{"formula": "Mg2BiSb3O12", "sg": "Cmm2", "xc": "r²SCAN", "volume [Å³ per atom]": 11.6}
{"formula": "Hf3SiO8", "sg": "Cmmm", "xc": "revPBE", "volume [Å³ per atom]": 11.8}
{"formula": "tetragonal ordered Cd0.5Zn0.5SnO2", "sg": "P4mm", "case": "at 6 GPa", "xc": "SevenNet-0+D3(BJ) (machine-learned potential)", "volume [Å³ per atom]": 13.7}
{"formula": "tetragonal ordered InAs0.5Sb0.5", "sg": "P-4m2", "xc": "PET-MAD-S 1.6+D3(BJ) (machine-learned potential)", "volume [Å³ per atom]": 31.1}
{"formula": "rhombohedral ordered Mg1.5Zn0.5SnO4", "sg": "R-3m", "xc": "rigid-ion Morse (force field)", "volume [Å³ per atom]": 11.5}
{"formula": "orthorhombic Si2GeO6", "sg": "C222", "case": "-2% biaxial strain in the (100) plane", "xc": "rigid-ion Morse (force field)", "volume [Å³ per atom]": 14.6}
{"formula": "awaruite (Ni3Fe)", "case": "-0.5% uniaxial strain along [001]", "xc": "LDA", "volume [Å³ per atom]": 10.2, "lab value": "unstrained Ni3Fe (Pm-3m): volume 11.14 Å³/atom (diffraction)"}
{"formula": "monoclinic TiNiGeSi", "sg": "Pm", "case": "+3% uniaxial strain along [100]", "xc": "PBEsol", "volume [Å³ per atom]": 14.1}
{"formula": "zinc-blende FeO", "sg": "F-43m", "xc": "LDA", "remark": "not the ground state", "volume [Å³ per atom]": 11.3, "lab value": "FeO (R-3m): volume 10.05 Å³/atom (10 K, diffraction)"}
{"formula": "trigonal ordered AgGaSe1.5Te0.5", "sg": "P3m1", "xc": "PBE+D3(BJ)", "volume [Å³ per atom]": 24.4}
{"formula": "orthorhombic MgHgZnTe3", "sg": "Imm2", "xc": "PBEsol", "volume [Å³ per atom]": 31.8}
{"formula": "SnCdO2", "sg": "Cm", "case": "Cm order with 100% unlike pairs", "xc": "PBE", "volume [Å³ per atom]": 19.2}